crystal, space group, system, experiment, method, remark, maximum zone-center phonon frequency (no LO-TO splitting) [cm^-1]
orthorhombic Cs2Cd2Cl3Br3, #25, -, -, PET-MAD-S 1.6+D3(BJ) (machine-learned potential), without LO-TO splitting, 252
orthorhombic AlNbO4, #65, under biaxial strain of -1% in the (001) plane, -, DFT-PBE, without LO-TO splitting, 822
tetragonal CuO, #131, under biaxial strain of +1% in the (001) plane, "unstrained CuO (monoclinic (tenorite), C2/c): highest zone-centre phonon 625 cm⁻¹ (powder, 300 K, Raman spectroscopy)", PET-OMat-S (machine-learned potential), without LO-TO splitting, 521
tetragonal Pb2BiNbO6, #123, -, -, MACE-MPA-0 (machine-learned potential), without LO-TO splitting, 690
trigonal TiO2, #154, under biaxial strain of -0.8% in the (0001) plane, "unstrained TiO2 (rutile, P42/mnm): highest zone-centre phonon 826 cm⁻¹ (Raman-active B2g mode)", DFT-PBE, without LO-TO splitting, 958
trigonal Se, P3221, "-2.25% uniaxial strain along [11-20], other dimensions held", unstrained Se (P3221): highest zone-centre phonon 237 cm⁻¹ (Raman-active A1 mode), revPBE+D3, without LO-TO splitting, 212
trigonal Ge5Si3, #156, -, -, Tersoff (force field), without LO-TO splitting, 500
AlN, -, "ultrathin sheet, -1.6% equibiaxial in-plane strain", -, DFT-PBE, without LO-TO splitting, 923